Simulation summary

silver indium diselenide (R-3m, No. 166) by TM => density of states within about 0.4 eV of the Fermi energy 0.310 states/eV per atom
CaLa2Zn (P4/mmm, No. 123), neutral N interstitial, 32-atom host supercell by optPBE-vdW => density of states within about 0.4 eV of the Fermi energy 1.197 states/eV per atom
Heusler TiCo2Al (Fm-3m) by r2SCAN+rVV10 => density of states within about 0.4 eV of the Fermi energy 0.347 states/eV per atom, largest local spin magnetic moment μ_spin 0.807 μ_B; vs experiment: ordered moment = 0.35 μB (for Co)
AgGa3Al (P63mc, No. 186), neutral Ga-site vacancy (next to 3 Ag and 9 Ga), 40-atom host supercell by HSE => density of states within about 0.4 eV of the Fermi energy 0.303 states/eV per atom
ScPdNi4 (F-43m, No. 216), substitutional Y impurity at the Sc site, 1 out of 4 by revTPSS => density of states within about 0.4 eV of the Fermi energy 1.280 states/eV per atom
Ir2Ga9 (Pc, No. 7) by vdW-DF-cx => density of states within about 0.4 eV of the Fermi energy 0.226 states/eV per atom
SrCu2SnSb2 (P-3m1), neutral Sb vacancy, 24-atom cell by r²SCAN => density of states within about 0.4 eV of the Fermi energy 0.370 states/eV per atom
Sn2GeTe3Se (Cm) by r²SCAN => density of states within about 0.4 eV of the Fermi energy 0.366 states/eV per atom, Hill-averaged shear modulus G_H 15.29 GPa, E_VRH 40.13 GPa, highest zone-center phonon frequency of the computed cell 183.0 1/cm, mixing energy relative to Sn2GeTe4 and Sn2GeSe4 in the C2/m structure -0.725 meV atom⁻¹, ν (Hill average) 0.312
D022 VPd3 (I4/mmm, No. 139), substitutional Ag impurity at the Pd site (site 1 of 2), 1 out of 24 by HSE => density of states within about 0.4 eV of the Fermi energy 0.368 states/eV per atom, spin polarization P close to the Fermi level 19.29 %, largest local spin magnetic moment μ_spin 1.302 μ_B
Hf5Se7Te3 (P3m1, No. 156), substitutional vanadium impurity at the Hf site (site 5 of 5), 1 out of 15 by rVV10 => density of states within about 0.4 eV of the Fermi energy 0.254 states/eV per atom, spin polarization P close to the Fermi level 24.57 %, total spin moment m_s of the cell 1.528 μ_B, largest local spin magnetic moment μ_spin 1.637 μ_B
HfTi4NbN6 (P4/mmm, No. 123), substitutional Zr impurity at the Ti site (site 2 of 2), 1 out of 16 by GGA-PBEsol => density of states within about 0.4 eV of the Fermi energy 0.413 states/eV per atom
Ba4Au3Al (Pmm2, No. 25), neutral Ba-site vacancy (site 3 of 4), 32-atom host supercell by GGA-PBEsol => density of states within about 0.4 eV of the Fermi energy 0.748 states/eV per atom